Calculated properties

Formula	Symmetry	Functional	Result	expt.
TbMgZn	P-62m, #189	PBE	volume 23 Å³/atom	-
Yb2Au	Pnma, #62	r2SCAN	volume 27 Å³/atom	volume 27.98 Å³/atom (diffraction)
Na2PdO3	C2/m, #12	HSE06+D3	formation energy -1.2 eV/atom	-
Np3Pt3Ga8	Immm, #71	r2SCAN	volume 19 Å³/atom	-
ZnFeCrO4	Imma	PBEsol+DMFT at 600 K, paramagnetic	largest instantaneous local moment along one axis by DMFT 4.77 μB; paramagnet's largest lasting local moment along one axis by DMFT 4.7 μB; gap of the paramagnet by DMFT 2.3 eV	-
LiFeO(PO4)	Cmme, #67	r²SCAN+U	volume 11 Å³/atom	-
FeNi2Sn2	P3m1, #156	r2SCAN	formation energy 0.0 eV/atom	-
Sr2OsVO6	C2/m, #12	r²SCAN+U	net magnetic moment 0.1 μB/atom	-
Ba2MgUO6	Fm-3m, #225	HSE06	formation energy -3.2 eV/atom	formation enthalpy -3245.9 kJ/mol (perovskite type, 298.15 K, solution calorimetry)
OsN2	Pnnm	r2SCAN	formation energy 0.5 eV/atom	-
LiBaFeSe3	C2/m, #12	HSE06	calculated band gap 2.1 eV	-
alpha-MoSi2	I4/mmm, #139	r2SCAN	volume 13 Å³/atom	volume 13.42 Å³/atom (diffraction)
Cs2CoGaO4	C2	r²SCAN+U	largest atomic moment 2.74 μB; magnetisation 0.00 T; lead of parallel spins over the best other order -208 meV per magnetic atom	-
FeO2H	Pnnm, #58	r2SCAN	formation energy -1.4 eV/atom	FeO2H (goethite (α), Pnma): formation enthalpy -559.3 kJ/mol (298 K)
FeN2	Pnnm	PBE	net magnetic moment 0.0 μB/atom	-
LuScAs2	P-4m2	r2SCAN	bulk modulus 58 GPa	-